Calculations on ZrPtSi<sub>2</sub> [R-3m] with HSE06 yield a density of states N(E) averaged over approximately E<sub>F</sub> ± 0.2 eV of 0.144 states/eV per atom, a VRH shear modulus G of 63.92 GPa, a Young's modulus (Voigt–Reuss–Hill average) of 169.7 GPa, a second-order elastic constant C<sub>11</sub> of 302.6 GPa, a second-order elastic constant C<sub>12</sub> of 153.0 GPa and a second-order elastic constant C<sub>13</sub> of 116.0 GPa.

Calculations on Sc3Te2Se [P-3m1] with optB88-vdW yield a density of states N(E) averaged over approximately E<sub>F</sub> ± 0.2 eV of 0.827 states/eV per atom.

Calculations on SnFe<sub>3</sub>Ge<sub>2</sub> [P6/mmm] with LDA yield a density of states N(E) averaged over approximately E<sub>F</sub> ± 0.2 eV of 1.167 states/eV per atom, a DOS spin polarization near E<sub>F</sub> of -58.21 % and a largest local magnetic moment (spin contribution) of 1.259 μ_B.

With r²SCAN+rVV10, we obtain for hexagonal Mn<sub>3</sub>Ge [P6<sub>3</sub>/mmc] (+2.4% biaxial strain in the (11-20) plane, other dimensions held) a density of states N(E) averaged over approximately E<sub>F</sub> ± 0.2 eV of 0.778 states/eV per atom, a DOS spin polarization near E<sub>F</sub> of -42.05 % and a largest local magnetic moment (spin contribution) of 3.730 μ_B. Experimentally, unstrained Mn3Ge (hexagonal, breathing kagome, P63/mmc) has an ordered moment of 2.2 μB (for Mn, 10 K, polarized neutron diffraction).

Calculations on TiAgCu<sub>4</sub> [F-43m] (+1.5% shear strain between [001] and [110]) with TM yield a density of states N(E) averaged over approximately E<sub>F</sub> ± 0.2 eV of 0.682 states/eV per atom.

Calculations on ScHf<sub>2</sub>Ir<sub>3</sub> [P4/mmm] with TM yield a density of states N(E) averaged over approximately E<sub>F</sub> ± 0.2 eV of 0.588 states/eV per atom.

With vdW-DF-C09, we obtain for Cu<sub>3</sub>Zn<sub>2</sub>Al [Cmmm] a density of states N(E) averaged over approximately E<sub>F</sub> ± 0.2 eV of 0.194 states/eV per atom.

Calculations on Cu<sub>2</sub>HgSnSe<sub>2</sub>Te<sub>2</sub> [Fmm2] (+1% uniaxial strain along [010], other dimensions held) with r²SCAN+SOC yield a density of states N(E) averaged over approximately E<sub>F</sub> ± 0.2 eV of 0.072 states/eV per atom.

Calculations on Nb<sub>4</sub>C<sub>2</sub>PS [P-6m2] with HSE06 yield a density of states N(E) averaged over approximately E<sub>F</sub> ± 0.2 eV of 0.314 states/eV per atom.

With r2SCAN, we obtain for TiNiP [P-6m2] a density of states N(E) averaged over approximately E<sub>F</sub> ± 0.2 eV of 0.683 states/eV per atom, a Fermi-surface average of v<sub>F</sub> of 3.103 10⁵ m/s, a Drude plasma energy ħω_p averaged over directions of 3.965 eV, an in-plane Drude plasma frequency of 3.798 eV, a Drude plasma energy ħω_p along the c axis of 4.278 eV and a ρ<sub>0λ</sub> averaged over transport directions of 10.76 10⁻¹⁶ Ω m².

With PBEsol, we obtain for Zr2CuB2 [Cmmm, No. 65] (on the lattice of Ti2CuB2) a density of states N(E) averaged over approximately E<sub>F</sub> ± 0.2 eV of 0.450 states/eV per atom, a Drude plasma energy ħω_p averaged over directions of 4.790 eV and a ρ<sub>0λ</sub> averaged over transport directions of 10.89 10⁻¹⁶ Ω m².

Calculations on Nb<sub>3</sub>Sc<sub>2</sub>Zn [P4/mmm] with HSE06 yield a density of states N(E) averaged over approximately E<sub>F</sub> ± 0.2 eV of 0.774 states/eV per atom.

With HSE06, we obtain for CaZnGa2 [R-3m] a density of states N(E) averaged over approximately E<sub>F</sub> ± 0.2 eV of 0.297 states/eV per atom, a Fermi-surface average of v<sub>F</sub> of 8.659 10⁵ m/s, a VRH shear modulus G of 31.67 GPa, a Young's modulus (Voigt–Reuss–Hill average) of 77.84 GPa, a second-order elastic constant C<sub>11</sub> of 109.5 GPa and a second-order elastic constant C<sub>12</sub> of 28.05 GPa.

Calculations on NbRuNiAl [I-4m2] (at 2 GPa) with HSE03+SOC yield a density of states N(E) averaged over approximately E<sub>F</sub> ± 0.2 eV of 0.197 states/eV per atom and a Fermi-surface average of v<sub>F</sub> of 2.661 10⁵ m/s.

Calculations on RuPt [P4/nmm] with SOGGA yield a density of states N(E) averaged over approximately E<sub>F</sub> ± 0.2 eV of 0.843 states/eV per atom, a Fermi-surface average of v<sub>F</sub> of 5.426 10⁵ m/s, a Drude plasma energy ħω_p averaged over directions of 7.597 eV, an in-plane Drude plasma frequency of 8.303 eV, a Drude plasma energy ħω_p along the c axis of 5.938 eV and a ρ<sub>0λ</sub> averaged over transport directions of 5.386 10⁻¹⁶ Ω m².

Calculations on BaNi<sub>2</sub>Ga<sub>2</sub> [I4/mmm] with PBEsol yield a density of states N(E) averaged over approximately E<sub>F</sub> ± 0.2 eV of 0.659 states/eV per atom, a Drude plasma energy ħω_p averaged over directions of 5.141 eV, an in-plane Drude plasma frequency of 5.724 eV, a Drude plasma energy ħω_p along the c axis of 3.709 eV, a ρ<sub>0λ</sub> averaged over transport directions of 10.22 10⁻¹⁶ Ω m² and a ρ<sub>0λ</sub> within the basal plane of 8.295 10⁻¹⁶ Ω m².

With TM, we obtain for Hf<sub>5</sub>Cd [P4/mmm] a density of states N(E) averaged over approximately E<sub>F</sub> ± 0.2 eV of 1.126 states/eV per atom.

With PBEsol, we obtain for BaPtInSn<sub>2</sub> [Imm2] (-1.6% biaxial strain in the (001) plane) a density of states N(E) averaged over approximately E<sub>F</sub> ± 0.2 eV of 0.389 states/eV per atom, a strain-induced change in total energy of 3.958 meV atom⁻¹ and a ⟨σ<sub>∥</sub>⟩ (tension positive) of -1.484 GPa.

Calculations on RhPtZnCd [Pmmm] (on the lattice of RhPtZnIn) with BLYP yield a density of states N(E) averaged over approximately E<sub>F</sub> ± 0.2 eV of 0.474 states/eV per atom.

With PBEsol, we obtain for PtAg3 [Pm-3m] (-1% biaxial strain in the (111) plane) a density of states N(E) averaged over approximately E<sub>F</sub> ± 0.2 eV of 0.325 states/eV per atom, a Fermi-surface average of v<sub>F</sub> of 8.576 10⁵ m/s, a strain-induced change in total energy of 2.347 meV atom⁻¹ and a ⟨σ<sub>∥</sub>⟩ (tension positive) of -2.551 GPa.

With HSE06, we obtain for Nb<sub>2</sub>WB<sub>6</sub> [R-3m] a density of states N(E) averaged over approximately E<sub>F</sub> ± 0.2 eV of 0.342 states/eV per atom, a VRH shear modulus G of 190.6 GPa, a Young's modulus (Voigt–Reuss–Hill average) of 475.3 GPa, a second-order elastic constant C<sub>11</sub> of 632.3 GPa, a second-order elastic constant C<sub>12</sub> of 139.5 GPa and a second-order elastic constant C<sub>13</sub> of 232.4 GPa.

Calculations on VIr<sub>2</sub>Rh [P4/mmm] (+2% biaxial strain in the (110) plane) with HSE06 yield a density of states N(E) averaged over approximately E<sub>F</sub> ± 0.2 eV of 0.362 states/eV per atom, a Fermi-surface average of v<sub>F</sub> of 6.302 10⁵ m/s, a strain-induced change in total energy of 24.19 meV atom⁻¹ and a ⟨σ<sub>∥</sub>⟩ (tension positive) of 13.79 GPa.

With PBEsol, we obtain for Sc<sub>3</sub>HfGa<sub>2</sub>C<sub>2</sub> [P3m1] a density of states N(E) averaged over approximately E<sub>F</sub> ± 0.2 eV of 0.523 states/eV per atom, a VRH shear modulus G of 69.32 GPa, a Young's modulus (Voigt–Reuss–Hill average) of 170.9 GPa, a second-order elastic constant C<sub>11</sub> of 215.8 GPa, a second-order elastic constant C<sub>12</sub> of 65.81 GPa and a second-order elastic constant C<sub>13</sub> of 48.44 GPa.

Calculations on BaInGa<sub>3</sub> [I-4m2] (+1% biaxial strain in the (001) plane) with r2SCAN yield a density of states N(E) averaged over approximately E<sub>F</sub> ± 0.2 eV of 0.234 states/eV per atom, a strain-induced change in total energy of 1.348 meV atom⁻¹ and a ⟨σ<sub>∥</sub>⟩ (tension positive) of 0.759 GPa.